crystal & space group & case & theory & result & measured \\
\hline
monoclinic Li$_2$GaGeO$_3$N & P2$_1$ & - & HSE06 hybrid DFT & theoretical minimum direct energy gap 4.70 eV; density 4.17 g/cm³; energy above the convex hull of competing phases 8 meV atom⁻¹ & - \\
ReGaSi & P4/nmm & temperature: 300 & r2SCAN meta-GGA & maximum directional lattice thermal conductivity at 300 K from the Boltzmann transport equation with r2SCAN 17.08 W m-1 K-1; isotropic average of the lattice thermal conductivity tensor at 300 K without isotopic disorder (phonon Boltzmann equation, r2SCAN meta-GGA) 15.41 W m-1 K-1; four-phonon (4ph) share of scattering among the phonons responsible for heat transport at 300 K from the Peierls–Boltzmann equation in r2SCAN 6.0 %; phonon mean free path at 50% cumulative lattice thermal conductivity at 300 K (BTE, r2SCAN) 30.8 nm; phononic thermal conductivity κ$_{ph}$ parallel to the crystallographic a axis at 300 K from the BTE at the r2SCAN level 17.08 W m-1 K-1; BTE-calculated b-direction phonon thermal conductivity κ$_{ph}$ at 300 K in r2SCAN 17.08 W m-1 K-1 & - \\
NaCu3TiSe4 & P-43m & temperature: 900, bands: hse06, carriers: electrons, doping: 19 & strained cells' levels (r2SCAN, without spin-orbit coupling) & electron deformation potential 2.1 eV & - \\
c-Si & - & - & full matrix elements in PBEsol, on HSE06's bands & mobility of holes computed using the full matrix elements 600 cm2/V·s & - \\
PbSn3Te4 & Pm-3m & - & r2SCAN+rVV10 & atomic volume 32.4 Å^3/atom & - \\
trigonal CaAl$_4$As$_4$ & P$\bar{3}$m1 & - & r2SCAN meta-GGA & magnetic moment 0.00 μB/atom & - \\
CuBe3GaO5 & R3m & - & r2SCAN, of the electrons alone, at long wavelengths & refractive index anisotropy (Δn) 0.244; refractive index 2.067 & - \\
rhombohedral Ca$_3$Zn$_4$ON$_4$ & R$\bar{3}$m & - & r2SCAN with the gap of HSE06, with independent particles & imaginary part of the film's refractive index at 193 nm 1.22; refractive index n of the film at 193 nm 2.32 & - \\
orthorhombic ZrSnO$_4$ & Pca2$_1$ & - & r2SCAN meta-GGA & magnetic moment 0.00 μB/atom & - \\
cubic Fe$_7$Ga$_4$Al$_{20}$ & Pm$\bar{3}$ & - & r2SCAN meta-GGA & density 4.65 g/cm³; energy above the convex hull of competing phases 18 meV atom⁻¹; cohesive energy per atom 3.92 eV/atom & - \\
HfSnO4 & P2/c & - & DD-RSH-CAM with spin-orbit coupling & theoretical band gap 6.43 eV & - \\
monoclinic GdNiO$_2$ & C2/m & - & r2SCAN+U & magnetic moment 0.00 μB/atom & - \\
hexagonal Cs$_2$Ge$_4$O$_9$ & P6$_3$/m & - & r2SCANh & static ε$_r$ 7.7 & - \\
NaAg3NiPdO6 & R3c & temperature: 600, bands: hse06, carriers: electrons, doping: 19 & AMSET without the carriers' screening of phonons (r2SCAN's bands fitted to HSE06's, with spin-orbit coupling) & Seebeck coefficient calculated with AMSET at 600 K and an electron concentration of 10¹⁹ cm⁻³ -520 μV/K; maximum n-type power factor along the best axis at 600 K (AMSET) 64.9 μW/(cm K²); n-type power factor anisotropy at 600 K (AMSET, best-axis peak over worst-axis value at the same doping) 4.9 & - \\
hollandite TiO$_2$ & I4/m & - & r2SCAN meta-GGA & atomic volume 12.8 Å^3/atom & TiO2 (P42/mnm): volume = 10.38 Å³/atom (diffraction) \\
Li2BiSbS4 & R-3m & - & a learned potential, harmonic, on a structure that the potential relaxed and DFT didn't & frequency of the softest zone-centre optic mode with a machine-learning interatomic potential (negative when imaginary) -84 cm-1; highest Γ-point phonon frequency without LO-TO splitting (machine-learning potential) 340 cm-1; MLIP-predicted frequency of the softest cell-doubling mode (negative for an unstable mode) -87 cm-1; largest imaginary phonon frequency from a machine-learning potential (given as negative, 0 if none) -87 cm-1; phonon ω$_{max}$ (MLIP) 340 cm-1 & - \\
monoclinic Sm$_6$ReO$_{12}$ & P2$_1$/c & - & r2SCAN meta-GGA & rigidity modulus 56 GPa; modulus of elasticity in tension 147 GPa & - \\
Rb4LiSn8TeBr3Cl16 & P1 & - & r2SCAN, on the structure from HSEsol & ion-clamped dielectric constant from the r2SCAN meta-GGA 3.94 & - \\
rhombohedral FeRhO$_3$ & R$\bar{3}$ & - & r2SCAN+U & bulk modulus B 225 GPa & - \\
CsBa2Bi4O12 & P4/mmm & - & r2SCAN+rVV10 & density 7.79 g/cm³; cohesive energy per atom 4.20 eV/atom; N(E$_F$) 0.052 per eV per atom & - \\
body-centered cubic Mo & - & - & r2SCAN meta-GGA & atomic volume 15.7 Å^3/atom & volume = 15.57 Å³/atom (diffraction) \\
cubic ScHfOsIr & F$\bar{4}$3m & - & r2SCAN meta-GGA & atomic volume 16.8 Å^3/atom & - \\
monoclinic HgZn$_4$Te$_5$ & P2$_1$ & (102) slab & r2SCAN+rVV10 & surface energy per unit area 0.35 J m⁻² & - \\
La3AlPo6 & Cmc21 & - & HSE06 hybrid DFT & theoretical minimum direct energy gap 1.56 eV & - \\
rhombohedral COS & R3m & - & HSE06+D3 & magnetic moment 0.00 μB/atom & - \\
tetragonal ZnAl$_2$ & P4/nmm & - & r2SCAN+rVV10 & atomic volume 15.3 Å^3/atom & - \\
Na2InBi & Fm-3m & - & r2SCAN+rVV10 & formation energy from the elements -0.31 eV/atom & - \\
orthorhombic GeTe & Pnma & - & r2SCAN+rVV10 & density 5.86 g/cm³; cohesive energy per atom 3.29 eV/atom & GeTe (R3m): density = 6.2 g/cm³ (approximate), cohesive energy = 3.05 eV per atom (heats of formation) \\
hexagonal Ag$_2$TiO$_3$ & P6$_3$cm & - & r2SCAN+U & formation energy from the elements -1.75 eV/atom & - \\
orthorhombic Sc$_7$Zn$_3$B$_{12}$ & Pmmm & - & r2SCAN meta-GGA & atomic volume 11.2 Å^3/atom & - \\
rhombohedral Mo$_2$O$_3$ & R$\bar{3}$c & (10$\bar{1}$7) slab & r2SCAN+U & surface energy per unit area 1.87 J m⁻² & - \\
Ti2InN & R-3m & (10-14) surface & r2SCAN meta-GGA & surface energy per unit area 1.23 J m⁻² & - \\